At the rVV10 level, ScSbS3 (P21/m) shows a formation enthalpy of -1.21 eV atom⁻¹. According to DFT-HSE06, As substituting for O (next to 2 Cd and 2 Zn) in CdZn4O5 (Imm2) (1 in 15) has a lattice parameter a of 3.280 Å, a b-axis length of 17.20 Å, a lattice parameter c of 4.673 Å, an avg. dopant–NN distance (4 neighbors) of 2.473 Å and a change in average atomic volume of 3.902 %. At the DFT-PBEsol level, CuNiAl3 intermetallic (Cmcm) shows a density of states within about 0.4 eV of the Fermi energy of 0.398 states/eV per atom and a maximum zone-centre vibrational frequency of the computational cell of 356.2 1/cm. According to DFT-PBEsol, Ca2WO5 (C2) has a bulk modulus B_0 of 89 GPa. According to HISS, the (110) facet of Hf2CrRh intermetallic (P4/mmm) (t_film = 6.8 Å) has a WF of 4.12 eV. According to DFT-r2SCAN, a Si atom occupying a Bi lattice site in CaAuBi intermetallic (Cmc21) (1/8 substitution) has a lattice parameter a of 4.725 Å, a b-axis length of 8.191 Å, a lattice parameter c of 7.988 Å, an avg. dopant–NN distance (10 neighbors) of 3.006 Å and a change in average atomic volume of -1.643 %. According to DFT-r2SCAN, a neutral vacant I site in Eu2PI (R-3m) (supercell of 28 atoms) (remark: doubtful: the average over energy may be far from the value at the Fermi level itself, and can even change the other way) has a density of states within about 0.4 eV of the Fermi energy of 3.571 states/eV per atom. Measurements on CrTmO4 (I41/amd) find a volume of 12.74 Å³/atom (diffraction). According to DFT-r2SCAN, zircon-type CrTmO4 (remark: doubtful) has a mean atomic volume of 12.9 Å³/atom. According to DFT-r2SCAN, the (110) surface of MnIrCoAl (F-43m) (4.1 Å film) (remark: doubtful) has a WF of 4.37 eV. At the DFT-r2SCAN level, Ti2PdIn (P4/mmm) shows a density of states within about 0.4 eV of the Fermi energy of 1.107 states/eV per atom. According to SG4, the (10-10) facet of CaMgIn intermetallic (P-62m) (t_film = 20.7 Å) (remark: doubtful: it includes the strain energy of another functional's geometry) has a specific surface energy of 0.93 J m-2. At the r2SCAN+D3(BJ) level, a Be atom occupying a Bi lattice site in α-Bi2Se3 (1/14 substitution) shows a lattice parameter a of 4.103 Å, a lattice parameter c of 29.30 Å, an avg. dopant–NN distance (6 neighbors) of 3.025 Å and a change in average atomic volume of -2.263 %. According to DFT-PBEsol, Pb6STe5 (P-3m1) has a min. optical phonon freq. at Γ (imag. as negative) of 25.85 1/cm. At the DFT-PBEsol level, a (110) film of Fr3Bi (about 10 Å thick, with Li for the outermost Fr) shows an average nearest-neighbor distance of 3.560 Å, an out-of-plane distance between the outermost atoms of 6.922 Å and a nearest-neighbour separation between a substitutional atom and the host film of 3.547 Å. According to DFT-r2SCAN, the (100) surface of USiS (P4/nmm) (5.6 Å film) has a magnetic moment of 0.75 μB/atom. According to r2SCAN+D3(BJ), NaSr2Ta3O9 (sodium strontium tantalum oxide) (P-3m1) has a density of states within about 0.4 eV of the Fermi energy of 0.190 states/eV per atom. According to DFT-r2SCAN, neutral H at an interstitial site in HfFeCo4 intermetallic (F-43m) (24 atoms per supercell, pure elements as reference) has a defect formation enthalpy ΔH_f of 0.34 eV. According to DFT-PBEsol, the (110) surface of Cs4KAu5 (P4/mmm) (5.9 Å film) has a computed bandgap of 0.89 eV. At the TPSS level, ordered Hf2Ge0.5Si0.5 (I422) shows a density of states within about 0.4 eV of the Fermi energy of 0.448 states/eV per atom. According to AM05, A15 Mo3Sn (Pm-3n) has a density of states within about 0.4 eV of the Fermi energy of 0.586 states/eV per atom. According to DFT-r2SCAN, K substituting for Sr (9-fold site) in Ruddlesden–Popper Sr3V2O7 (I4/mmm) (1 in 12) has a lattice parameter a of 3.836 Å, a lattice parameter c of 20.17 Å, an avg. dopant–NN distance (9 neighbors) of 2.727 Å and a change in average atomic volume of 0.865 %. According to DFT-HSE06, an As atom occupying a P lattice site (site 5 of 7) in Ga2Al5P7 (gallium aluminum phosphide) (R3m) (1/21 substitution) (remark: doubtful: it includes the strain energy of another functional's geometry) has a substitution energy of 0.26 eV. At the DFT-PBEsol level, a film, in (110) orientation, of Co2PtAl3 intermetallic (around 8 Å in thickness, indices relative to the ordered structure's axes, outermost Al exchanged for Si) shows an average nearest-neighbor distance of 2.429 Å, an out-of-plane distance between the outermost atoms of 5.893 Å and a nearest-neighbour separation between a substitutional atom and the host film of 2.382 Å. At the DFT (LDA) level, the (100) facet of SrNiAgGe (strontium nickel silver germanide) (P4/nmm) (t_film = 7.9 Å) (remark: doubtful: it includes the strain energy of another functional's geometry) shows a specific surface energy of 0.92 J m-2. According to DFT-r2SCAN, InBiO2 (indium bismuth oxide) (R-3m) has a formation enthalpy of -1.36 eV atom⁻¹. At the DFT-r2SCAN level, Hf4TeS (Amm2) shows a lattice parameter a of 12.34 Å, a b-axis length of 3.460 Å, a lattice parameter c of 6.001 Å, a ρ of 11.33 g/cm^3, an average nearest-neighbor distance of 2.786 Å and an average distance d_avg from Te to the 6 nearest atoms of 2.914 Å. At the DFT (LDA) level, a 2D form of CaMnCl4 (calcium manganese chloride) (P2/m) (1-layer) shows a largest on-site spin moment of 4.792 μB. At the DFT-r2SCAN level, Mg2MnSe3 (magnesium manganese selenide) (Imm2) (remark: not the ground state) shows a formation enthalpy of -1.29 eV atom⁻¹. At the SevenNet-0 (machine-learned potential) level, Hf4Zr3C2N5 (I4mm) shows a single-crystal elastic constant C44 of 90.25 GPa and a ν (Hill average) of 0.301. According to DFT-HSE06, a neutral vacant Y site in YLaPS (R3m) (52 atoms per supercell, pure elements as reference) (remark: doubtful: it includes the strain energy of another functional's geometry) has a defect formation enthalpy ΔH_f of 3.81 eV. At the rigid-ion Morse (force field) level, Ba6Sc3AlO12 (Amm2) shows an aggregate shear-wave velocity V_S of 2.271 km s⁻¹ and a Debye temperature (elastic) of 300.2 K. At the DFT-HSE06 level, the (010) facet of NbFeGe (niobium iron germanide) (Pnma) (t_film = 7.6 Å) shows a WF of 4.44 eV.